Computed values

Formula, Symmetry, Case, Functional, Volume [Å³ per atom], experiment
Fe3 Pd1, "Immm, no. 71", -, PBEsol, 12.3, Fe3 Pd1 (Pm-3m): volume = 13.91 Å³/atom (diffraction)
Ag5 Pt3, "Cmmm, no. 65", -, SevenNet-l3i5 (machine-learned potential), 17.1, -
In3 Pd4 Sn3, "P2/m, no. 10", -, r2SCAN, 20.5, -
S4 Se1 Sr6 Te1, "C2/m, no. 12", at 2 GPa, HSE06, 28.5, -
Ag1 Cu2 Se4 Ti1, "I-42m, no. 121", -, PBEsol, 22.2, -
Al3 Co2 Cu2, "I4/mmm, no. 139", at 3 GPa, r2SCAN, 12.0, -
Ag1 Au3 Cr2 Pd2, "Fmmm, no. 69", -, r2SCAN, 16.2, -
Ge6Se5Te, C2/m, at 2 GPa, PBEsol, 21.5, -
C2HBr5, Pnma, at 1.5 GPa, r²SCAN+D3(BJ), 22.6, -
C1 Ge1 Si2, "Cmm2, no. 35", +1% uniaxial strain along [001], MACE-MPA-0 (machine-learned potential), 15.3, -
BaSrTi2O6, Pmm2, -, PBEsol, 12.2, -
Al3 Cu1 Ir1 Ni1 Y3, "P-62c, no. 190", -, SevenNet-0 (machine-learned potential), 19.1, -
rock-salt CdTe, "Fm-3m, no. 225", -, CHGNet 0.3.0 (machine-learned potential), 28.9, CdTe (F-43m): volume = 34.01 Å³/atom (diffraction)
stannite Cu2ZnGeSe4, "I-42m, no. 121", +0.75% biaxial strain in the (110) plane, PBEsol, 21.6, unstrained Cu2ZnGeSe4 (I-42m): volume = 21.73 Å³/atom (diffraction)
3R-CuAlO2, -, -1% uniaxial strain along [0001], HSE06, 9.9, unstrained CuAlO2 (R-3m): volume = 10.04 Å³/atom (diffraction)
Rh2 S6 Sr1, "P-31m, no. 162", -, WC, 19.7, -
Pd2 W3, "I4/mmm, no. 139", -, PET-OMAD-S (machine-learned potential), 15.1, -
Pb3 S2 Te4 Zn3, "P4mm, no. 99", -, PBEsol, 27.4, -
Co3 Pt2 Si4, "P3m1, no. 156", -, PBEsol, 13.5, -
ZrPt6Ag, Amm2, -, PBEsol, 15.6, -
As2 Ba1 Na4, "R-3m, no. 166", -, SevenNet-l3i5 (machine-learned potential), 27.7, -
Ag1 Al1 Si1 Te4, "I-4, no. 82", -, PET-OMAD-S (machine-learned potential), 29.6, -
C1 Cl1 P1, "I4mm, no. 107", -, HSE06+D3, 35.3, -
MgY2Zn2Cd2, P-1, P-1 order with 29% unlike pairs, r2SCAN, 22.1, -